First-principles data

WMo2O6 (P42/mnm) by DFT-r2SCAN -> lattice constant a 4.931 Å, lattice constant c 8.114 Å, density 7.943 g/cm³, mean distance to the nearest neighbour 1.961 Å, shortest distance between two atoms 1.927 Å
orthorhombic PdAu₄In₂ (Cmmm, no. 65), silver replacing indium, 1 out of 8 by DFT-r2SCAN -> lattice constant a 7.751 Å, lattice constant b 8.627 Å, lattice constant c 4.020 Å, mean distance from the doped site to its 10 nearest neighbours 2.910 Å, change in volume per atom -0.630 %
trigonal Zr₄V₂C₃N₃ (P3m1, no. 156) by DFT-r2SCAN (remark: doubtful) -> lattice constant a 3.217 Å, lattice constant c 15.35 Å
UPt4B (P6/mmm), Cu substituting for Pt (next to 2 B), 12.5% Cu by DFT-PBEsol -> lattice constant a 5.332 Å, lattice constant c 7.589 Å, mean distance from the doped site to its 2 nearest neighbours 2.197 Å, change in volume per atom -2.095 %
tetragonal Na₂AgAsS₄ (I4̄, no. 82) by DFT-HSE06 -> lattice constant a 7.109 Å, lattice constant c 7.432 Å, density 3.157 g/cm³, mean distance to the nearest neighbour 2.409 Å, shortest distance between two atoms 2.168 Å
tetragonal MgCoSn (P4/nmm, no. 129) by DFT-PBEsol -> lattice constant a 4.135 Å, lattice constant c 6.233 Å, density 6.294 g/cm³, mean distance to the nearest neighbour 2.615 Å, mean distance from Co to its 12 nearest neighbours 2.736 Å
triclinic ZnIn₂SSe₃ (P1, no. 1) by DFT-r2SCAN -> lattice constant a 5.686 Å, lattice constant b 5.693 Å, lattice constant c 7.005 Å
CaSi2O5 (P-1), Ga substituting for Si (site 5 of 5), 1 in 8 by DFT-HSE06 -> lattice constant a 6.584 Å, lattice constant b 7.243 Å, lattice constant c 7.667 Å, mean distance from the doped site to its 4 nearest neighbours 1.829 Å, change in volume per atom 2.272 %
CrNi5 (P4/mmm) by DFT-PBEsol -> lattice constant a 2.440 Å, lattice constant c 10.54 Å, density 9.142 g/cm³, mean distance to the nearest neighbour 2.440 Å, shortest distance between two atoms 2.440 Å
tetragonal Rh₃Cu₄ (I4/mmm, no. 139) by DFT-r2SCAN -> lattice constant a 2.682 Å, lattice constant c 24.41 Å
tetragonal Mg₄Y₅Zn (P4/mmm, no. 123), calcium replacing yttrium (site 2 of 3), with 5% calcium by DFT-r2SCAN -> lattice constant a 3.741 Å, lattice constant c 19.15 Å, mean distance from the doped site to its 14 nearest neighbours 3.544 Å, change in volume per atom 0.474 %
monoclinic Co₂PtNi₂ (C2/m, no. 12) by DFT-PBEsol -> lattice constant a 7.945 Å, lattice constant b 3.576 Å, lattice constant c 5.641 Å, density 12.48 g/cm³, mean distance to the nearest neighbour 2.463 Å, β of the conventional cell 134.4 °
hexagonal Zr₅AgSn₃ (P6₃/mcm, no. 193), gallium replacing tin, with 8.33% gallium by DFT-r2SCAN -> lattice constant a 8.701 Å, lattice constant c 5.924 Å, mean distance from the doped site to its 9 nearest neighbours 2.954 Å, change in volume per atom -0.689 %
Na3B20 (Cmmm) by DFT-r2SCAN -> lattice constant a 5.673 Å, lattice constant b 18.63 Å, lattice constant c 4.129 Å [measured: a = 5.701, b = 18.695, c = 4.151 Å (diffraction, on the paper's own axes)]
MoN (P31c), As substituting for Mo (site 1 of 2), 1 in 24 by DFT-r2SCAN -> lattice constant a 5.743 Å, lattice constant c 5.672 Å, mean distance from the doped site to its 6 nearest neighbours 2.252 Å, change in volume per atom 0.860 %
triclinic In₆AsSb₅ (P1̄, no. 2) by DFT-r2SCAN -> lattice constant a 4.233 Å, lattice constant b 7.413 Å, lattice constant c 11.25 Å
ScTiN (Pnma) by DFT-r2SCAN -> lattice constant a 5.339 Å, lattice constant b 3.156 Å, lattice constant c 10.16 Å, density 4.144 g/cm³, mean distance to the nearest neighbour 2.097 Å, shortest distance between two atoms 2.049 Å
cubic PdNi₄In (F4̄3m, no. 216), lead replacing indium, 1 out of 4 by DFT-r2SCAN -> lattice constant a 6.736 Å, mean distance from the doped site to its 16 nearest neighbours 2.843 Å, change in volume per atom 0.978 %
Mg3Rh2PdIn3 (P-62m) by DFT-r2SCAN -> lattice constant a 7.607 Å, lattice constant c 3.173 Å
hexagonal Nb₂ZnAl₃ (P6₃/mmc, no. 194), nickel replacing zinc, 1 out of 6 by DFT-r2SCAN -> lattice constant a 5.129 Å, lattice constant c 8.076 Å, mean distance from the doped site to its 6 nearest neighbours 2.419 Å, change in volume per atom -0.618 %
monoclinic HfNb₂Si₂C₅ (Cm, no. 8) by DFT-r2SCAN -> lattice constant a 5.695 Å, lattice constant b 3.289 Å, lattice constant c 14.04 Å
rhombohedral Bi₂Se₃ (R3̄m, no. 166), scandium replacing bismuth, with 12.5% scandium by r2SCAN+rVV10 -> lattice constant a 4.116 Å, lattice constant c 29.14 Å, mean distance from the doped site to its 6 nearest neighbours 2.760 Å, change in volume per atom -1.768 %
tetragonal Ba₂SbTe₅ (I4mm, no. 107), tin replacing antimony, 1 out of 4 by DFT-r2SCAN -> lattice constant a 8.345 Å, lattice constant c 8.819 Å, mean distance from the doped site to its 5 nearest neighbours 2.978 Å, change in volume per atom -0.194 %
cubic EuPt₄In (F4̄3m, no. 216) by DFT-PBEsol -> lattice constant a 7.579 Å
BaPdZnSb2 (Cmme), Bi substituting for Sb (4-fold site), 1 in 12 by DFT-r2SCAN -> lattice constant a 6.805 Å, lattice constant b 6.809 Å, lattice constant c 10.99 Å, mean distance from the doped site to its 4 nearest neighbours 2.829 Å, change in volume per atom 0.630 %
Ba2PdCu3Sb4 (C222) by DFT-r2SCAN -> lattice constant a 6.656 Å, lattice constant b 6.701 Å, lattice constant c 10.70 Å
tetragonal GdScSb (P4/nmm, no. 129) by DFT-PBEsol -> lattice constant a 4.305 Å, lattice constant c 8.187 Å, density 7.089 g/cm³, mean distance to the nearest neighbour 3.064 Å, shortest distance between two atoms 3.029 Å
rhombohedral WMoS₂Te₂ (R3m, no. 160) by r2SCAN+rVV10 -> lattice constant a 3.351 Å, lattice constant c 40.23 Å
A15 Cr₃Ir, niobium replacing chromium, 1 out of 24 by DFT-r2SCAN -> lattice constant a 4.637 Å, mean distance from the doped site to its 14 nearest neighbours 2.743 Å, change in volume per atom 1.717 %
trigonal PtPd₂Ag₃ (P3̄m1, no. 164), copper replacing palladium (next to 6 Ag and 6 Pd), with 8.33% copper by DFT-r2SCAN -> lattice constant a 5.651 Å, lattice constant c 6.927 Å, mean distance from the doped site to its 12 nearest neighbours 2.800 Å, change in volume per atom -0.431 %
cubic Ga₄AsBi₃ (P4̄3m, no. 215) by DFT-r2SCAN -> lattice constant a 6.181 Å
orthorhombic La₂NiGaSi₂ (Imm2, no. 44) by DFT-r2SCAN -> lattice constant a 4.189 Å, lattice constant b 4.268 Å, lattice constant c 14.45 Å, density 5.943 g/cm³, mean distance to the nearest neighbour 2.615 Å, shortest distance between two atoms 2.306 Å